DFT results

Task: estimate the G0W0@r2SCAN (with r2SCAN's spin-orbit coupling added) result for CaC2-type BaO2.
Answer: calculated G0W0+SOC direct band gap 4.70 eV and calculated energy of the minimum direct gap above Eg in G₀W₀ with SO coupling 0.00 eV

Task: estimate the DFT (r2SCAN) result for CsCl-type TlTm (remark: 4f levels left out).
Answer: calculated band gap 0.00 eV

Q: What does DFT (r2SCAN) give for Li2WO4 in P2/c?
A: The average volume per atom is 10.4 Å³ per atom.
Experimentally, Li2WO4 (C2/c) has a volume of 10.36 Å³/atom (diffraction).

Task: estimate the PET-MAD, harmonic, on a structure that the potential relaxed and DFT didn't result for PaPt2Th in #14.
Answer: minimum optical mode frequency at Γ from a machine-learning force field (MLFF, imaginary modes negative) 38 cm^-1, highest zone-centre mode wavenumber from an ML force field neglecting LO/TO splitting 132 cm^-1, lowest cell-doubling zone-boundary phonon frequency (MLIP, imaginary modes shown as negative) 24 cm^-1, wavenumber of the largest imaginary mode from a machine-learned force field (written as negative, 0 if absent) 0 cm^-1, highest phonon wavenumber calculated with a machine-learning force field 133 cm^-1 and first moment of the normalised phonon DOS from a machine-learned potential 88 cm^-1